Simulation summary

With r2SCAN+D3(BJ), we obtain for CdZn3SeTe3 [No. 160] (2 GPa) a calculated min. direct gap of 1.546 eV.
With GW (G0W0@r2SCAN), we obtain for Pb5SSe4 [No. 160] (constrained to the Hg5SSe4 lattice) a calculated min. direct gap of 0.629 eV.
Calculations on orthorhombic LaInO3 [Pnma] (-2.25% uniaxial strain along [100]) with r2SCAN+D4 yield a calculated min. direct gap of 3.521 eV.
With HISS, we obtain for Mg5S4Te [No. 119] a calculated min. direct gap of 3.228 eV and a m_h* (harmonic average over directions) of 0.580 m0.
Calculations on HfSiS4 [No. 141] with LDA yield a calculated min. direct gap of 1.748 eV.
Calculations on NaRhO2 [R3m] with WC yield a calculated min. direct gap of 1.214 eV. As measured, NaRhO2 (R-3m) has a band gap of 1.8 eV (298 K, UV-vis diffuse reflectance).
With HSE06, we obtain for CaAg2S2 [No. 164] a calculated min. direct gap of 1.869 eV.
Calculations on Cs2AgF3 [No. 71] with PBEsol yield a calculated min. direct gap of 2.125 eV.